- rhombohedral MgVO2 [R-3m]: r²SCAN+U+rVV10 maximum local moment m_max 2.17 μ_B, spontaneous magnetization 0.00 T, magnetic energy difference ΔE = E_other − E_FM (lowest-energy other order) -268 meV per magnetic atom
- L12 TiIr3: r2SCAN meta-GGA density ρ 18.17 g/cc, energy above the convex hull of competing phases -109 meV atom⁻¹, atomization energy per atom 7.27 eV/atom, DOS at E_F 0.67 per eV per atom
- triclinic Sr3Ru3O13 [P-1]: r2SCAN meta-GGA (remark: the magnetic order is undecided) maximum local moment m_max 0.79 μ_B, spontaneous magnetization 0.06 T, absolute value of the spin polarization at E_F 0.00 %, magnetic energy difference ΔE = E_other − E_FM (lowest-energy other order) -4 meV per magnetic atom
- monoclinic Li2Ca2SiTe [P21/c]: r2SCAN meta-GGA ΔE_f -0.91 eV/atom
- LuNi3 [Pm-3m]: r2SCAN meta-GGA (remark: with most of the surface rearranged) Wulff-shape surface energy Σγ_hkl A_hkl/ΣA_hkl 1.70 J m⁻², proportion of the equilibrium particle surface occupied by the dominant facet type 60 %, Wulff shape flatness 1, elongation of the Wulff shape 1, sphericity of the equilibrium crystal shape 0.98, nanoparticle formation energy (size 5 nm) -0.099 eV/atom
- tetragonal CsBaRu4As4 [P4/mmm]: r2SCAN meta-GGA ΔE_f -0.66 eV/atom
- Sr4GeSi3O8(OH)8 [C2]: r2SCAN meta-GGA theoretical energy band gap 5.29 eV
- spinel MgV2O4: HSE06 hybrid DFT theoretical energy band gap 2.52 eV
- rhombohedral Ti2MoReRh2C3 [R3m]: r2SCAN meta-GGA density ρ 9.86 g/cc, energy above the convex hull of competing phases 117 meV atom⁻¹, atomization energy per atom 6.71 eV/atom, DOS at E_F 0.43 per eV per atom
- Pt4In [P4/m]: r2SCAN meta-GGA density ρ 18.57 g/cc, energy above the convex hull of competing phases 17 meV atom⁻¹, atomization energy per atom 5.35 eV/atom, DOS at E_F 0.96 per eV per atom
- chalcopyrite AgGaS2 [I-42d]: HSE06+D3 mean atomic volume 20.9 Å^3/atom [observed: volume = 21.15 Å³/atom (diffraction)]
- orthorhombic Li4Cu2AlSn2BS10 [P2221]: HSE06 hybrid DFT density ρ 3.20 g/cc, energy above the convex hull of competing phases 39 meV atom⁻¹
- Nd4Si2O7S3 [I41/amd]: HSE06 hybrid DFT (remark: 4f levels left out) theoretical minimum vertical gap between the valence and conduction bands 3.61 eV
- rutile PbO2, (100) surface plane: r2SCAN meta-GGA E_surf 0.95 J m⁻²
- Chevrel-phase UMo6S8, (11-20) surface plane: r2SCAN meta-GGA meta-GGA (r2SCAN) adsorption energy for *H 0.49 eV
- orthorhombic TaNbSi [Pnma]: r2SCAN meta-GGA ΔE_f -0.64 eV/atom
- cubic PrTi2Al20 [Fd-3m]: r2SCAN meta-GGA density ρ 3.29 g/cc, energy above the convex hull of competing phases 1 meV atom⁻¹, DOS at E_F 0.31 per eV per atom
- tetragonal HfPd2 [I4/mmm], neutral vacancy on the Pd sublattice (V(Pd)): r²SCAN with the RPA's correction palladium vacancy energy E_vac with the random-phase approximation (RPA) correction 2.27 eV
- orthorhombic Sc16PoTe8S15 [Cmm2]: HSE06 hybrid DFT theoretical energy band gap 1.55 eV
- Ca3La2Co6 [R-3m]: GGA-PBEsol modulus of elasticity in shear 21 GPa, Young's modulus E 56 GPa
- tetragonal CsNaSr2Ru6As6 [P4mm]: r²SCAN+rVV10 density ρ 6.71 g/cc, energy above the convex hull of competing phases 22 meV atom⁻¹, atomization energy per atom 4.66 eV/atom, DOS at E_F 0.33 per eV per atom
- LaPtSi [I41md]: r2SCAN meta-GGA net magnetization 0.00 Bohr magnetons per atom
- trigonal Hf5TlB8Bi [P3m1]: PBEsol, for its lowest face surface energy 0.14 J m⁻², Φ 3.98 eV
- orthorhombic AgSbSeS [Pnma]: r²SCAN+D4 net magnetization 0.00 Bohr magnetons per atom